First-principles data

formula	space group	system	observed	method	cell volume per atom [Å^3/atom]
Zn2AgB	R3m	-	-	r2SCAN meta-GGA	13.4
YGe<sub>3</sub>	Cmcm	-1% uniaxial strain parallel to [010]	-	r2SCAN+D3(BJ)-ATM	20.3
AgAlS<sub>2</sub>	P-4m2	pressure: 1.5 GPa	AgAlS2 (P3m1) at ambient pressure: volume = 18.14 Å³/atom (diffraction)	r2SCAN meta-GGA	20.8
BaBi<sub>2</sub>ZrO<sub>6</sub>	R-3	-	-	DFT-LDA	16.6
NaAlVO<sub>4</sub>	I-4	-	-	HSE06 hybrid DFT	14.7
Ge<sub>5</sub>C	P3m1	-	-	vdW-DF2	22.0
Cd2Zn3S2Te3	R3m	+0.8% biaxial strain in the (0001) plane	-	N12	27.1
tiemannite (HgSe)	-	-	volume = 28.07 Å³/atom (diffraction)	MS-PBEl	29.9
FePd	I4<sub>1</sub>/amd	+0.5% biaxial strain parallel to (001)	-	HSE06 hybrid DFT	14.2
ScMnCuPt	F-43m	-	-	MS2	15.5
Ag2HgGeTeSSe2	P1	-	-	HISS	26.8
Cs<sub>2</sub>K<sub>2</sub>OAt<sub>2</sub>	I4/mmm	-	-	PET-MAD-S 1.6 (machine-learned potential)	44.2
ScCo2Sn	Fm-3m	-1.5% biaxial strain in the (001) plane	unstrained ScCo2Sn (Fm-3m): volume = 14.81 Å³/atom (diffraction)	r2SCAN meta-GGA	14.5
InB<sub>3</sub>P<sub>4</sub>	Cm	-	-	DFT (PBEsol)	14.4
Na<sub>3</sub>InP<sub>2</sub>	Ibam	-	Na3InP2 (P21/c): volume = 22.15 Å³/atom (diffraction)	DFT (PBEsol)	24.4
KNaBa<sub>2</sub>Br<sub>6</sub>	R3	-0.75% biaxial strain parallel to (0001)	-	r2SCAN meta-GGA	39.3